DFT results

Calculations on Mo2 N3 Ta1 in P6$_{3}$/mmc, No. 194 with PBEsol yield a density of 11.39 g/cm3, a mean nearest-neighbour (NN) spacing of 2.176 Å, an a of 2.857 Å and a lattice constant c of 17.11 Å.
With PBEsol, we obtain for Hf1 Si4 Ta1 Zr2 in Pmm2, No. 25 a density of 7.994 g/cm3, a mean nearest-neighbour (NN) spacing of 2.666 Å, an a of 3.785 Å, a b of 7.521 Å, a lattice constant c of 4.774 Å and an average distance from the Ta site to its 12 nearest neighbors of 2.910 Å.
Calculations on InGa2AsBi2 in Cm with r²SCAN yield a density of 6.756 g/cm3, a mean nearest-neighbour (NN) spacing of 2.602 Å, an a of 14.66 Å, a b of 4.404 Å, a lattice constant c of 6.272 Å and an interaxial angle β in the conventional cell of 114.9 deg.
With r²SCAN, we obtain for Ge1 Sn1 in P6$_{3}$/mmc, No. 194 a density of 6.551 g/cm3, a mean nearest-neighbour (NN) spacing of 2.895 Å, an a of 4.059 Å, a lattice constant c of 6.799 Å and a minimum Sn–neighbor distance d$_{min}$ of 2.895 Å.
With rev-vdW-DF2, we obtain for Re2S3Se in P-6m2 a density of 8.420 g/cm3, a mean nearest-neighbour (NN) spacing of 2.427 Å, an a of 3.170 Å and an average distance from the Re site to its 6 nearest neighbors of 2.445 Å.
Calculations on O6 Se1 W1 in P4/mmm, No. 123 with PBE yield a density of 5.521 g/cm3, a mean nearest-neighbour (NN) spacing of 1.878 Å, an a of 3.794 Å, a lattice constant c of 7.499 Å and an average distance from the Se site to its 6 nearest neighbors of 1.880 Å.
Calculations on cubic perovskite RbZnF3 in Pm-3m (+2% biaxial strain in the (110) plane) with PBEsol yield a density of 4.877 g/cm3, a mean nearest-neighbour (NN) spacing of 2.224 Å, a shortest bond length from F to its first coordination sphere of 2.056 Å, a maximum distance from F to its first-shell neighbors of 2.093 Å and a relative change in the (110) interplanar spacing of -1.611 %.
Calculations on Ga1 In1 O3 in R3c, No. 161 with PBEsol yield a density of 6.980 g/cm3, a mean nearest-neighbour (NN) spacing of 1.979 Å, an a of 5.268 Å, a lattice constant c of 13.81 Å and an average distance from the In site to its 6 nearest neighbors of 2.184 Å.
With PBE+D3(BJ), we obtain for Sb1 Sc1 Se1 Te2 in C2/m, No. 12 a density of 5.865 g/cm3, a mean nearest-neighbour (NN) spacing of 2.844 Å, an a of 19.83 Å, a b of 4.046 Å, a lattice constant c of 7.117 Å and an interaxial angle β in the conventional cell of 96.51 deg.
Calculations on Ca1 Cd1 F4 in P4/nmm, No. 129 with PBE+D3(BJ) yield a density of 4.322 g/cm3, a mean nearest-neighbour (NN) spacing of 2.224 Å, an a of 4.322 Å, a lattice constant c of 9.397 Å and an average distance from the Cd site to its 5 nearest neighbors of 2.180 Å.
With PBEsol, we obtain for Ge3 N8 Sn3 in Pm, No. 6 a density of 5.730 g/cm3, a mean nearest-neighbour (NN) spacing of 1.895 Å, an a of 8.268 Å, a b of 3.241 Å, a lattice constant c of 8.449 Å and an interaxial angle β in the conventional cell of 118.6 deg.
Calculations on Li$_{2}$O (lithium oxide) in Pn$\bar{3}$m, No. 224 with PBEsol yield a density of 1.401 g/cm3, a mean nearest-neighbour (NN) spacing of 1.792 Å, an a of 4.138 Å and an average distance from the Li site to its 2 nearest neighbors of 1.792 Å. Experiment gives Li2O (CaF2 type, Fm-3m) a density of 2.013 g/cm³.
Calculations on Cu1 H2 K1 O2 in C2, No. 5 with PBE+D3(BJ) yield a density of 2.677 g/cm3, a mean nearest-neighbour (NN) spacing of 1.399 Å, an a of 7.302 Å, a lattice constant c of 3.966 Å, an interaxial angle β in the conventional cell of 107.1 deg and an average distance from the Cu site to its 2 nearest neighbors of 1.828 Å.
Calculations on TiSnSi2O8 in Pmmn with PBE yield a density of 4.951 g/cm3, a mean nearest-neighbour (NN) spacing of 1.823 Å, an a of 6.291 Å, a b of 6.390 Å and a lattice constant c of 5.852 Å.
With r²SCAN, we obtain for rock-salt calcium sulfide a density of 2.581 g/cm3, a mean nearest-neighbour (NN) spacing of 2.852 Å, an a of 5.705 Å and an average distance from the Ca site to its 6 nearest neighbors of 2.852 Å. In experiments on it, the density is 2.6 g/cm³ (cubic) and a = 5.69 Å (cubic).
Calculations on Al1 Ga1 N1 Sb1 in Pc, No. 7 with PBE yield a density of 5.181 g/cm3, a mean nearest-neighbour (NN) spacing of 2.120 Å, an a of 6.575 Å, a b of 7.904 Å, a lattice constant c of 5.735 Å and an interaxial angle β in the conventional cell of 90.71 deg.
With PBE, we obtain for Co3 Fe2 Pd3 in Pmmm, No. 47 a density of 9.726 g/cm3, a mean nearest-neighbour (NN) spacing of 2.579 Å, an a of 3.712 Å, a b of 3.767 Å, a lattice constant c of 7.421 Å and an average distance from the Pd site to its 12 nearest neighbors of 2.652 Å.
With PBEsol, we obtain for Ca1 O12 Sb4 Sr1 in P$\bar{3}$1m, No. 162 a density of 5.320 g/cm3, a mean nearest-neighbour (NN) spacing of 2.056 Å, an a of 5.288 Å, a lattice constant c of 10.40 Å and an average distance from the Sr site to its 6 nearest neighbors of 2.539 Å.
With rev-vdW-DF2, we obtain for Cd1 Ge2 O5 Sn1 in P3m1, No. 156 a density of 5.689 g/cm3, a mean nearest-neighbour (NN) spacing of 2.115 Å, an a of 3.323 Å, a lattice constant c of 13.93 Å and an average distance from the Cd site to its 3 nearest neighbors of 2.074 Å.
With r²SCAN, we obtain for Ga3 O6 Sc1 in R$\bar{3}$, No. 148 (R$\bar{3}$ atomic arrangement with 50% mixed pairs) a density of 5.728 g/cm3, a mean nearest-neighbour (NN) spacing of 1.944 Å, an a of 5.067 Å and a lattice constant c of 27.39 Å.
Calculations on Hf1 O5 W1 in Pmc2$_{1}$, No. 26 with PBE yield a density of 5.340 g/cm3, a mean nearest-neighbour (NN) spacing of 1.880 Å, an a of 3.792 Å, a b of 6.270 Å, a lattice constant c of 11.57 Å and an average distance from the Hf site to its 5 nearest neighbors of 2.038 Å.
Calculations on Bi1 Dy1 Pt1 in F$\bar{4}$3m, No. 216 (ε$_{biax}$ = +3.6% in the (001) plane) with PBEsol yield a density of 12.19 g/cm3, a mean nearest-neighbour (NN) spacing of 2.929 Å, a shortest bond length from Dy to its first coordination sphere of 2.929 Å, a maximum distance from Dy to its first-shell neighbors of 2.929 Å and a relative change in the (001) interplanar spacing of -2.852 %.
With rev-vdW-DF2, we obtain for ZnGeO2 in P4mm a density of 4.690 g/cm3, a mean nearest-neighbour (NN) spacing of 2.022 Å, an a of 3.788 Å, a lattice constant c of 4.195 Å and an average distance from the Zn site to its 4 nearest neighbors of 1.991 Å.
Calculations on B2 iron monosilicide with PBE yield a density of 6.547 g/cm3, a mean nearest-neighbour (NN) spacing of 2.400 Å, an a of 2.771 Å and a minimum Fe–neighbor distance d$_{min}$ of 2.400 Å. In the lab, FeSi (P213) shows a density of 6.1 g/cm³ (300 K). In the lab, FeSi (Pm-3m) shows a = 2.77 Å (film, X-ray diffraction).
With PBEsol, we obtain for Ca2 S1 Se1 in P$\bar{6}$m2, No. 187 a density of 2.710 g/cm3, a mean nearest-neighbour (NN) spacing of 2.811 Å, an a of 4.870 Å, a lattice constant c of 5.705 Å and an average distance from the Ca site to its 4 nearest neighbors of 2.822 Å.
With PBE, we obtain for O6 Si2 Zr1 in C2, No. 5 a density of 2.746 g/cm3, a mean nearest-neighbour (NN) spacing of 1.669 Å, an a of 9.981 Å, a b of 5.003 Å, a lattice constant c of 5.898 Å and an interaxial angle β in the conventional cell of 91.86 deg.
With PBEsol, we obtain for B1 Co4 Y1 in P6/mmm, No. 191 a density of 7.796 g/cm3, a mean nearest-neighbour (NN) spacing of 2.230 Å, an a of 4.935 Å, a lattice constant c of 6.775 Å and a mean first-shell distance ⟨R⟩ for the Co site of 2.219 Å. When it is measured, a = 5.02, c = 6.893 Å (diffraction).
Calculations on Sn3GeSe4 in Cm with rev-vdW-DF2 yield a density of 5.803 g/cm3, a mean nearest-neighbour (NN) spacing of 2.798 Å, an a of 5.975 Å, a b of 5.946 Å, a lattice constant c of 12.00 Å and an interaxial angle β in the conventional cell of 90.83 deg.
With LDA, we obtain for Ag6 Al8 Cu1 Pt1 in Pmmm, No. 47 a density of 7.675 g/cm3, a mean nearest-neighbour (NN) spacing of 2.724 Å, an a of 2.851 Å, a b of 5.630 Å, a lattice constant c of 15.12 Å and an average distance from the Ag site to its 8 nearest neighbors of 2.806 Å.
With PBE, we obtain for Ag1 Pb4 S4 Se4 in R3m, No. 160 a density of 6.072 g/cm3, a mean nearest-neighbour (NN) spacing of 2.671 Å, an a of 8.137 Å, a lattice constant c of 19.76 Å and an average distance from the Ag site to its 4 nearest neighbors of 2.577 Å.
Calculations on Ag1 Al1 in P$\bar{3}$m1, No. 164 with PBEsol yield a density of 6.847 g/cm3, a mean nearest-neighbour (NN) spacing of 2.739 Å, an a of 2.906 Å, a lattice constant c of 8.941 Å and an average distance from the Ag site to its 12 nearest neighbors of 2.864 Å.
Calculations on SrHF (strontium hydride fluoride) in F$\bar{4}$3m, No. 216 with PBEsol yield a density of 3.717 g/cm3, a mean nearest-neighbour (NN) spacing of 2.499 Å, an a of 5.772 Å and an average distance from the Sr site to its 8 nearest neighbors of 2.499 Å.